Q: What does r2SCAN meta-GGA give for Ca2AgZn16 (space group R3m)?
A: The 4d orbital population per Ag atom (occupied states) is 9.9, the centroid of the occupied Ag 4d PDOS (E_F = 0) is -5.35 eV, the 3d orbital population per Zn atom (occupied states) is 10 and the centroid of the occupied Zn 3d PDOS (E_F = 0) is -7.76 eV.

Q: What does r2SCAN+rVV10 give for C₂H₈NO₃P (space group P2₁2₁2₁, #19)?
A: The slope of E_g versus pressure is 148 meV/GPa, the computed volume deformation potential of the band gap a_V is -3.09 eV, the computed volume deformation potential of the minimum direct band gap is -3.43 eV and the bulk modulus −V(∂P/∂V) is 20.9 GPa.

Task: estimate the r2SCAN+rVV10 result for C10H10N2O (space group P-1).
Answer: average volume per atom 9 Å³ per atom
In the lab, C10H10N2O (P-1) shows a volume of 9.31 Å³/atom (173 K, diffraction).

Task: estimate the r2SCAN meta-GGA result for MgPdZn2Ga (space group Cmcm).
Answer: formation enthalpy -0.4 eV per atom